Computed values

LiZnPO4 (space group Cc) by hybrid DFT (HSE06) -> computed minimum direct band gap 6.29 eV
orthorhombic SiS2 (space group Ibam) by HSEsol -> computed minimum direct band gap 4.30 eV
Zn2SiO4 (space group R-3) by r2SCAN0 -> computed minimum direct band gap 5.98 eV [lab value: band gap = 5.4 eV (willemite)]
cesium potassium manganese fluoride (Cs2KMnF6) (space group Fm-3m) by RPBE -> computed minimum direct band gap 0.51 eV
Ba2SmInSe5 (space group Cmc21) by DFT (LDA) (remark: 4f levels left out) -> computed minimum direct band gap 0.95 eV
monoclinic HfO2 (space group P21/c) by hybrid DFT (HSE06) -> computed minimum direct band gap 5.79 eV [lab value: smallest direct gap = 5.61 eV (monoclinic, powder, 300 K, diffuse reflectance)]
chalcopyrite CuInS2 (space group I-42d), on the r2SCAN structure by PBE0 -> computed minimum direct band gap 1.82 eV [lab value: band gap = 1.5 eV (chalcopyrite, 298 K)]
NaYTe4O10 (space group P42/nbc), r2SCAN-optimized structure by PBE0 -> computed minimum direct band gap 5.23 eV
2H-WSe2 (space group P63/mmc) by HSE06, corrected for spin-orbit coupling -> computed minimum direct band gap 1.74 eV [lab value: smallest direct gap = 1.62 eV (300 K, piezoreflectance)]
NaAsS2 (space group P21/c) by PBE0 -> computed minimum direct band gap 2.69 eV [lab value: band gap = 2.23 eV]
zircon-type YAsO4 (space group I41/amd) by HSEsol -> computed minimum direct band gap 6.24 eV
rock-salt RbF, r2SCAN-optimized structure by an optimally tuned hybrid with spin-orbit coupling -> computed minimum direct band gap 10.88 eV [lab value: band gap = 10.3 eV]
cesium mercury iodide (Cs2Hg3I8) (space group Cm) by B3LYP (remark: it relaxed far from the starting structure) -> computed minimum direct band gap 3.10 eV
Cs2SnI6 double perovskite by BLYP -> computed minimum direct band gap 0.27 eV
c-Zr3N4 (space group I-43d), r2SCAN-optimized structure by DD-r2SCANH with spin-orbit coupling -> computed minimum direct band gap 1.50 eV [lab value: band gap = 1.6 eV (cubic (c-Zr3N4))]
ordered Ba0.6Sr0.4TiO3 (space group C2/m), r2SCAN-optimized structure by HISS -> computed minimum direct band gap 4.09 eV [lab value: Ba0.6Sr0.4TiO3 (alloy, Pm-3m): smallest direct gap = 3.55 eV (film, optical transmission)]